Compound & Space group & System & Theory & Remark & Result & expt. \\
\hline
NiCu5 & P2/m & - & GGA-PBE & - & lattice constant a 4.400 angstrom; unit-cell edge length b 2.565 angstrom; cell length c 6.248 angstrom; crystal density 8.864 g/cm³; avg. NN distance rNN 2.533 angstrom; conventional-cell β 90.68 ° & - \\
(11-20)-oriented NbSiC2 surface & P3m1 & 8.0 Å film & r²SCAN & - & E_vac − EF 4.21 eV & - \\
alpha-Pb3V2O8 & - & Bi_Pb defect (8-fold site), 1 in 6 & r²SCAN & - & net magnetic moment of the simulation cell (spin only) 1 μ_B; max. atomic spin moment ms 0.291 μ_B & - \\
AlIn5P2As3Sb & P1 & - & PET-MAD-S 1.6 (machine-learned potential) & - & modulus of rigidity (Hill average) 27.93 GPa; VRH Young's modulus 72.26 GPa; highest phonon frequency at q = 0 for the cell used in the calculation 390.7 1/cm; ΔH_mix relative to Al6P2As3Sb (Cm) and In6P2As3Sb (Cm) -3.175 meV atom⁻¹; Poisson's ratio (Hill) 0.294; theoretical Vickers hardness (Hv, empirical model) 4.217 GPa & - \\
BiSbTe3 & - & Pb_Sb defect in a sheet, under +3% of biaxial strain in its plane, 25% Pb & LDA & - & E_vac − EF 5.46 eV & - \\
LiP5 & Pna21 & (100) surface, 5.3 Å film & GGA-PBE & - & electron affinity 3.90 eV & - \\
(0 1 0)-oriented ordered NbAs0.5P0.5 surface & Imm2 & 5.1 Å film & revPBE & - & density of electronic states g(E) within roughly 0.2 eV on either side of the Fermi level 0.930 states/eV per atom & - \\
Al6PSb4As & Pm & - & GGA-PBEsol & - & average volume per atom 26.6 Å^3/atom & - \\
HfTiN2 & P4/mmm & Zr substituting for Hf, 1 in 8 & GGA-PBEsol & - & density of electronic states g(E) within roughly 0.4 eV on either side of the Fermi level 0.389 states/eV per atom & - \\
LaIrSi-type BaPtAs & - & - & GGA-PBEsol & - & formation energy per atom -0.98 eV atom⁻¹ & - \\
CrB-type NbB & Cmcm & (001) surface, 4.8 Å film & GGA-PBE & - & density of electronic states g(E) within roughly 0.2 eV on either side of the Fermi level 0.400 states/eV per atom & - \\
ordered W0.5Mo0.5O3 & Pmc21 & free-standing 2D crystal, 1 layer & rev-vdW-DF2 & - & cleavage energy 0.30 J m⁻² & - \\
(1 1 0)-oriented NbW2CrP2 surface & P4mm & 4.5 Å film & GGA-PBEsol & doubtful & density of electronic states g(E) within roughly 0.2 eV on either side of the Fermi level 0.652 states/eV per atom & - \\
CuBi2LaSe5 & P3m1 & Cl substituting for Se (site 5 of 5), 1 in 20 & PBE+D3 & doubtful & net magnetic moment of the simulation cell (spin only) 0.000 μ_B; max. atomic spin moment ms 0.000 μ_B & - \\
LiAsF6 & R-3 & Ru_As defect, 1 in 4 & HSE06@PBE & doubtful & calculated largest gap near EF 3.777 eV & - \\
WReO6 & Pmma & F_O defect (site 5 of 5), 1 in 24 & GGA-PBEsol & doubtful & substitution energy -1.37 eV & - \\
LiMg7 & P-6m2 & neutral Mg_Li defect, under +0.5% of biaxial strain in the (0001) plane, 48-atom cell & GGA-PBEsol & - & density of electronic states g(E) within roughly 0.4 eV on either side of the Fermi level 0.390 states/eV per atom & - \\
(1 1 1)-oriented fcc Au surface & - & 9.4 Å film & PBE+D4 & - & surface energy per unit area 1.24 J m⁻² & Au (Fm-3m): mean surface energy = 1.41 J/m² (at melting point, in vacuum, zero creep) \\
4H-SnSe2 & P63mc & sheet, 1 layer & RPBE+D3 & - & electron affinity 5.11 eV & SnSe2 (P-3m1): electron affinity = 5.18 eV (n-type) \\
CaB6 & Pm-3m & - & PET-MAD-S 1.6 (machine-learned potential) & - & average volume per atom 10.1 Å^3/atom & volume = 10.17 Å³/atom (diffraction) \\
fluorite-type PtAl2 & Fm-3m & (111) surface, 3.4 Å film & SevenNet-l3i5 (machine-learned potential) & - & surface energy per unit area 1.08 J m⁻² & - \\
ordered CdBiS2I0.5Br0.5 & Cm & - & r²SCAN & - & average volume per atom 26.5 Å^3/atom & - \\
ordered Al1.5Ga0.5O3 & Cm & N_O defect (site 3 of 6), 1 in 24 & HSE06@PBE & doubtful: the result may have an error that comes from the set-up or the analysis & max. atomic spin moment ms 0.239 μ_B & - \\
ZnGePAs & R3m & - & GGA-PBEsol & doubtful: it includes the strain energy of another functional's geometry & formation energy per atom -0.04 eV atom⁻¹ & - \\